DD-PBE0 run on HfSeH2 (R3m), neutral H vacancy (site 2 of 2), 32-atom cell (remark: doubtful) finished: total magnetic moment per cell = 0.500 Bohr magnetons, largest local magnetic moment (spin contribution) = 0.027 Bohr magnetons
r2SCAN run on CaCr2O6 (C2/m), scandium substitutional on calcium, on 1 of 4 sublattice sites finished: total magnetic moment per cell = 8.999 Bohr magnetons, largest local magnetic moment (spin contribution) = 1.339 Bohr magnetons
r2SCAN+D3(BJ) run on YSc6GaN8 (Pmm2), neutral Sc vacancy (site 3 of 6), 32-atom cell (remark: doubtful: the moment doesn't fit the electron count, so bands are partly filled on this k-mesh) finished: total magnetic moment per cell = 2.664 Bohr magnetons, largest local magnetic moment (spin contribution) = 0.418 Bohr magnetons
r2SCAN run on Ni2VPO7 (Cm), neutral V-on-Ni antisite, 33-atom cell finished: total magnetic moment per cell = 13 Bohr magnetons, largest local magnetic moment (spin contribution) = 1.695 Bohr magnetons
PBEsol run on C2SiTi (P-4m2), phosphorus substitutional on carbon, 12.5% P doping (remark: doubtful) finished: total magnetic moment per cell = 0.184 Bohr magnetons, largest local magnetic moment (spin contribution) = 0.026 Bohr magnetons
r2SCAN run on FeBi2 (I4/mcm), Cd substituting for Bi, 1 in 16 (remark: doubtful) finished: total magnetic moment per cell = 20.75 Bohr magnetons
r2SCAN run on monoclinic AlNbO4, phosphorus substitutional on oxygen (site 1 of 4), on 1 of 32 sublattice sites finished: total magnetic moment per cell = 1 Bohr magnetons, largest local magnetic moment (spin contribution) = 0.424 Bohr magnetons
TM run on wolframite InO4Ta, platinum substitutional on tantalum, on 1 of 4 sublattice sites finished: total magnetic moment per cell = 1 Bohr magnetons, largest local magnetic moment (spin contribution) = 0.363 Bohr magnetons
r2SCAN run on BBaLiO3 (P21/c), lead substitutional on lithium, on 1 of 4 sublattice sites finished: total magnetic moment per cell = 1 Bohr magnetons, largest local magnetic moment (spin contribution) = 0.140 Bohr magnetons
TASK run on AgF6SnTl (P312), neutral thallium self-interstitial, 27-atom supercell finished: total magnetic moment per cell = 0.995 Bohr magnetons, largest local magnetic moment (spin contribution) = 0.189 Bohr magnetons
LDA+U run on ferroelectric LiO3Ta, cobalt substitutional on tantalum, on 1 of 8 sublattice sites finished: total magnetic moment per cell = 4 Bohr magnetons, largest local magnetic moment (spin contribution) = 2.672 Bohr magnetons
LDA run on CuSe2Br (P21/c), Cl substituting for Se (site 1 of 2), 1 in 16 finished: total magnetic moment per cell = 0.950 Bohr magnetons, largest local magnetic moment (spin contribution) = 0.141 Bohr magnetons
r2SCAN run on F6RaSr2 (I4/mmm), neutral radium monovacancy, 36-atom supercell finished: total magnetic moment per cell = 2 Bohr magnetons, largest local magnetic moment (spin contribution) = 0.186 Bohr magnetons
AM05 run on Sc2Pd (Fd-3m), Ag substituting for Pd, 1 in 8 finished: total magnetic moment per cell = 0.970 Bohr magnetons, largest local magnetic moment (spin contribution) = 0.059 Bohr magnetons
PBEsol run on Na2NiPbO4 (P2/m), neutral Pb-on-Ni antisite, 32-atom cell finished: total magnetic moment per cell = 6 Bohr magnetons, largest local magnetic moment (spin contribution) = 1.552 Bohr magnetons
r2SCAN+rVV10 run on S2Sn (R-3m), boron substitutional on tin (site 1 of 2), on 1 of 12 sublattice sites finished: total magnetic moment per cell = 1 Bohr magnetons, largest local magnetic moment (spin contribution) = 0.381 Bohr magnetons
r2SCAN run on trirutile O6V2W finished: total magnetic moment per cell = 8 Bohr magnetons, largest local magnetic moment (spin contribution) = 1.565 Bohr magnetons [experiment: ordered moment 0.9 μB (for V, neutron powder diffraction)]
r2SCAN run on Ag2F6Mn (C2/m), lead substitutional on silver, on 1 of 6 sublattice sites finished: total magnetic moment per cell = 10 Bohr magnetons, largest local magnetic moment (spin contribution) = 3.409 Bohr magnetons
r2SCAN+D3(BJ)-ATM run on KLaO2 (P63/mmc), strontium substitutional on potassium, on 1 of 8 sublattice sites (remark: doubtful) finished: total magnetic moment per cell = 0.000 Bohr magnetons, largest local magnetic moment (spin contribution) = 0.000 Bohr magnetons
AM05+U run on Mg3O8V2 (Cmce), copper substitutional on vanadium, on 1 of 4 sublattice sites finished: total magnetic moment per cell = 4 Bohr magnetons, largest local magnetic moment (spin contribution) = 0.904 Bohr magnetons
r2SCAN run on AgGaO2 (Pna21), P substituting for O (3-fold site), 1 in 16 finished: total magnetic moment per cell = 1 Bohr magnetons, largest local magnetic moment (spin contribution) = 0.239 Bohr magnetons
r2SCAN+D4 run on Han purple (BaCuO6Si2) (I4/mmm), neutral antisite copper on the silicon sublattice, 40-atom supercell (remark: doubtful: the moment doesn't fit the electron count, so bands are partly filled on this k-mesh) finished: total magnetic moment per cell = 2.876 Bohr magnetons, largest local magnetic moment (spin contribution) = 0.677 Bohr magnetons
r2SCAN+D3(BJ)-ATM run on Cd2SeTe (Pmc21), Sb substituting for Se, 1 in 8 finished: total magnetic moment per cell = 1 Bohr magnetons, largest local magnetic moment (spin contribution) = 0.291 Bohr magnetons
PBEsol run on Te4Ti5 (I4/m), manganese substitutional on titanium (12-fold site), 10% Mn doping (remark: doubtful) finished: total magnetic moment per cell = 1.889 Bohr magnetons